RhPtO4 [Cmmm], neutral O vacancy (next to 2 Pt and 1 Rh), 24-atom cell, from the pure elements; SevenNet-l3i5 (machine-learned potential); E_form 1.96 eV
B1 lead monosulfide; PBE; volume 27.1 Å³/atom [observed: volume 25.98 Å³/atom (200 K, diffraction)]
NaLiNb2O6 [R3], neutral Li vacancy, 40-atom cell; PBE; total spin magnetic moment of the cell 0.980 μB; maximum site-projected spin moment 0.077 μB
w-boron nitride [P6_3mc], Zn-for-B substitution, substituted fraction x = 1/24; PBE; unit-cell parameter a 2.582 angstrom; c-axis lattice parameter 4.272 angstrom; average distance from the dopant site to its 4 nearest neighbors 1.843 angstrom; change in average atomic volume 3.446 %
hexagonal Co3Ge2 [P-6m2]; PBE; volume 13.0 Å³/atom
Si2Sb3AsO14 [P3]; r2SCAN; density ρ 4.224 g/cc; mean nearest-neighbour (NN) spacing 1.775 angstrom; unit-cell parameter a 4.998 angstrom; c-axis lattice parameter 13.09 angstrom; mean bond length at the Sb site for 4-fold coordination 1.874 angstrom; mean bond length at the As site for 4-fold coordination 1.700 angstrom
monoclinic Y2AlSi2 [C2/m], neutral vacant Al site, 35-atom host supercell; r2SCAN; density of states within about 0.4 eV of the Fermi energy 0.462 states/eV per atom
rhombohedral Ga4P2AsSb [R3m], Se-for-As substitution, substituted fraction x = 1/4; PBEsol (remark: doubtful); substitutional energy 0.23 eV
orthorhombic AgLiS(100) surface [Cmcm], 4.5-Å-thick slab; PBE+D3; calculated bandgap energy 2.38 eV
InAlPAs [R3m], (11-20) surface, 6.2 Å film; MACE-MPA-0 (machine-learned potential); surface energy per unit area 0.54 J m⁻²
orthorhombic germanium(II) selenide, sheet, 2-layer stack; r2SCAN; ionization potential (IP) 4.69 eV [observed: GeSe (orthorhombic (GeS-type, Pnma)): ionisation energy 5.47 eV (photoemission)]
hexagonal HgSbTe2 [P-6m2]; PBEsol (remark: doubtful: it includes the strain energy of another functional's geometry); heat of formation 0.12 eV/atom
Pd3CuSn4 [P-3m1]; optB88-vdW (remark: doubtful: it includes the strain energy of another functional's geometry); heat of formation -0.30 eV/atom
L12 AgAu3 [Pm-3m], Pd-for-Ag substitution, substituted fraction x = 1/8; r2SCAN; substitutional energy -0.14 eV
Ga3AlN4 [P3m1], (11-20) surface, 6.3 Å film; HSE06@PBE; calculated smallest valence-to-conduction band gap at the same k-point 3.326 eV [observed: Ga3AlN4 (alloy, P63mc): band gap 3.95 eV (film, 106 nm, 300 K, spectroscopic ellipsometry)]
C15 HfFe2 [Fd-3m], neutral Fe on the Hf site, Hf-rich limit, 24-atom supercell; PBE; E_form 1.74 eV
monoclinic Si3C2Ge [C2], As-for-Ge substitution, 25% As substitution; LDA; calculated largest gap near EF 0.241 eV; calculated E_LUMO − E_HOMO 0.000 eV
2H delafossite copper(I) gallium oxide(11-20) surface, 5.9-Å-thick slab; HSEsol; calculated bandgap energy 2.22 eV [observed: bulk CuGaO2 (phase not stated): optical gap 3.6 eV (direct absorption edge, at F and L points)]
Sn3PbSe4, sheet; HSE06 (remark: doubtful); electron affinity (EA) 3.24 eV
LaCu2Ge2 [I4/mmm], neutral H interstitial, 25-atom cell, from the pure elements; r2SCAN; E_form 0.51 eV
tetragonal Ti2Mo2CN [I-4m2], neutral vacant N site, 30-atom cell, chemical potentials of the pure elements; PET-OMat-S (machine-learned potential); E_form 3.14 eV
monoclinic Cs2MnTe2 [C2/c], K-for-Cs substitution, substituted fraction x = 1/12; r2SCAN; total spin magnetic moment of the cell 0.000 μB; maximum site-projected spin moment 4.352 μB
Al5InN6 [P2/m], neutral N vacancy (site 3 of 4), 24-atom cell, from the pure elements; PBE (remark: doubtful: it includes the strain energy of another functional's geometry); E_form 4.18 eV
trigonal CdZn5S2O4 [P3m1]; SevenNet-0 (machine-learned potential); heat of formation -1.07 eV/atom